First-principles data

HSE06 hybrid DFT predicts that Ba2SiTe2S2 in P21/m has a theoretical minimum vertical gap between the valence and conduction bands of 2.14 eV and a theoretical band gap in the presence of spin-orbit coupling of 2.06 eV.

HSE06+D3 gives Ag2HgSiTe4 in I-42m a theoretical minimum vertical gap between the valence and conduction bands of 0.80 eV, a theoretical band gap in the presence of spin-orbit coupling of 0.57 eV, a mass density of 6.63 g/cm³ and a signed distance to the hull of all other phases (positive above) of 26 meV per atom.

When CuNb2O6 (phase not stated) is measured, the density is 5.6 g/cm³. HSE06 hybrid DFT predicts that alpha-copper(II) niobate has a theoretical minimum vertical gap between the valence and conduction bands of 3.73 eV, a mass density of 5.55 g/cm³ and a signed distance to the hull of all other phases (positive above) of -2 meV per atom.

HSE06 hybrid DFT gives SmTmO3 in Pnma (remark: 4f levels left out) a theoretical minimum vertical gap between the valence and conduction bands of 6.40 eV.

r²SCAN+rVV10 predicts that SrIF (strontium fluoride iodide) in P4/nmm has a theoretical minimum vertical gap between the valence and conduction bands of 4.96 eV.

HSE06 hybrid DFT predicts that AgPS in Pnma has a theoretical minimum vertical gap between the valence and conduction bands of 1.05 eV.

Experimentally, CdAl2Se4 (I-4) has a band gap of 2.95 eV (single crystal, 295 K, transmittance and reflectance). Experimentally, CdAl2Se4 (I-4) has a band gap of 3.08 eV (13 K, optical energy gap). HSE06 hybrid DFT gives spinel cadmium aluminum selenide a theoretical minimum vertical gap between the valence and conduction bands of 2.53 eV and a theoretical band gap in the presence of spin-orbit coupling of 2.38 eV.

HSE06 hybrid DFT predicts that LiScO2 (lithium scandium oxide) in R-3m has a theoretical minimum vertical gap between the valence and conduction bands of 6.52 eV.

HSE06 hybrid DFT gives Ta2P4O15 in P21 a theoretical minimum vertical gap between the valence and conduction bands of 5.85 eV.

HSE06 hybrid DFT predicts that Tl3(CO3)F in P63/m has a theoretical minimum vertical gap between the valence and conduction bands of 3.90 eV and a theoretical band gap in the presence of spin-orbit coupling of 3.32 eV.

HSE06 hybrid DFT predicts that K2GeTe3O12 in R-3m has a theoretical minimum vertical gap between the valence and conduction bands of 2.94 eV.

Experimentally, Dy2O3 (Ia-3) has a band gap of 4.9 eV (optical edge). HSE06 hybrid DFT predicts that Dy2O3 in Ia-3 (remark: 4f levels left out) has a theoretical minimum vertical gap between the valence and conduction bands of 5.50 eV and a theoretical band gap in the presence of spin-orbit coupling of 5.46 eV.